First-principles data

Crystal, Space group, Theory, Result, expt.
Ca3V2O8, R-3m, DFT (r2SCAN), calculated E_g^dir 4.08 eV, "Ca3V2O8 (R3c): band gap 3.55 eV (powder, UV-vis diffuse reflectance)"
Ca2GaNbO6, C2/m, hybrid DFT (HSE06), calculated E_g^dir 5.06 eV; calculated E_g^SOC 5.05 eV, -